DFT results

When gamma-CuTi in P4/nmm, #129 (+2% biaxial strain in the (001) plane) is calculated with PBE, the electronic DOS in a window of about ±0.2 eV centered on the Fermi energy is 0.622 states/eV per atom, the ⟨vF⟩ is 3.637 10⁵ m/s, the ΔE vs. the undeformed cell is 4.607 meV atom⁻¹ and the average in-plane normal stress (+ tensile, − compressive) is 3.283 GPa.

We ran r2SCAN on CVW in I-4m2, #119 and found that its electronic DOS in a window of about ±0.2 eV centered on the Fermi energy is 0.659 states/eV per atom, its Hill shear modulus is 123.9 GPa, its Young's modulus (Voigt–Reuss–Hill average) is 316.6 GPa, its elastic tensor component C11 is 572.3 GPa, its elastic tensor component C12 is 140.4 GPa and its elastic tensor component C13 is 158.7 GPa.

We ran PBE on ordered Ta₀.₅Nb₀.₅C in P-3m1, #164 and found that its electronic DOS in a window of about ±0.2 eV centered on the Fermi energy is 0.469 states/eV per atom, its ⟨vF⟩ is 4.134 10⁵ m/s, its intraband plasma frequency ωp (isotropic average) is 4.571 eV, its in-plane Drude plasma frequency is 4.245 eV, its unscreened plasma frequency along c is 5.162 eV and its directionally averaged resistivity–mean free path product is 11.36 10⁻¹⁶ Ω m².

We ran WC on PdSiGe in I-4m2 (on the lattice of PdPtGe) and found that its electronic DOS in a window of about ±0.2 eV centered on the Fermi energy is 0.391 states/eV per atom and its ⟨vF⟩ is 6.311 10⁵ m/s.

We ran PBEsol on A15 Mo3Al in Pm-3n (at 6 GPa) and found that its electronic DOS in a window of about ±0.2 eV centered on the Fermi energy is 0.398 states/eV per atom.

We ran PBE on rock-salt ZrC in Fm-3m and found that its electronic DOS in a window of about ±0.2 eV centered on the Fermi energy is 0.151 states/eV per atom, its ⟨vF⟩ is 5.639 10⁵ m/s, its intraband plasma frequency ωp (isotropic average) is 3.196 eV and its directionally averaged resistivity–mean free path product is 30.95 10⁻¹⁶ Ω m².

When fluorite-type platinum dialuminide is calculated with PBEsol+SOC, the electronic DOS in a window of about ±0.2 eV centered on the Fermi energy is 0.392 states/eV per atom and the ⟨vF⟩ is 9.592 10⁵ m/s.

We ran r2SCAN on fcc iridium in Fm-3m, #225 and found that its electronic DOS in a window of about ±0.2 eV centered on the Fermi energy is 0.877 states/eV per atom, its ⟨vF⟩ is 8.174 10⁵ m/s, its intraband plasma frequency ωp (isotropic average) is 10.78 eV and its directionally averaged resistivity–mean free path product is 3.737 10⁻¹⁶ Ω m². In experiments on Ir (Fm-3m), the product of resistivity and mean free path is 3.8 10⁻¹⁶ Ω m² (film, 295 K, by Fuchs' model, Fuchs-Sondheimer fit of resistivity against thickness).

When AlB2-type yttrium disilicide is calculated with PBE, the electronic DOS in a window of about ±0.2 eV centered on the Fermi energy is 0.614 states/eV per atom and the ⟨vF⟩ is 6.670 10⁵ m/s.

We ran rev-vdW-DF2 on MgCu2-type W₂Zr (+1% biaxial strain in the (110) plane) and found that its electronic DOS in a window of about ±0.2 eV centered on the Fermi energy is 0.466 states/eV per atom.

When rhodium diselenide in P4₂/mnm, #136 is calculated with PBE, the electronic DOS in a window of about ±0.2 eV centered on the Fermi energy is 1.159 states/eV per atom.

When beryllium in P6₃/mmc, #194 (-1.2% uniaxial strain along [0001]) is calculated with r2SCAN, the electronic DOS in a window of about ±0.2 eV centered on the Fermi energy is 0.059 states/eV per atom, the intraband plasma frequency ωp (isotropic average) is 6.072 eV, the in-plane Drude plasma frequency is 6.528 eV, the unscreened plasma frequency along c is 5.036 eV, the directionally averaged resistivity–mean free path product is 18.12 10⁻¹⁶ Ω m² and the ρ0λ within the basal plane is 16.08 10⁻¹⁶ Ω m².

We ran rev-vdW-DF2 on InCu in P4/nmm and found that its electronic DOS in a window of about ±0.2 eV centered on the Fermi energy is 0.351 states/eV per atom and its ⟨vF⟩ is 11.23 10⁵ m/s.

We ran rev-vdW-DF2 on TaVN in P3m1 (on the lattice of TaVC) and found that its electronic DOS in a window of about ±0.2 eV centered on the Fermi energy is 0.490 states/eV per atom and its ⟨vF⟩ is 4.583 10⁵ m/s.

When Al₃CoIrPt in P4mm, #99 is calculated with PBE, the electronic DOS in a window of about ±0.2 eV centered on the Fermi energy is 0.355 states/eV per atom.

We ran PBE on CMoN₂Ti₂ in I4mm, #107 and found that its electronic DOS in a window of about ±0.2 eV centered on the Fermi energy is 0.436 states/eV per atom.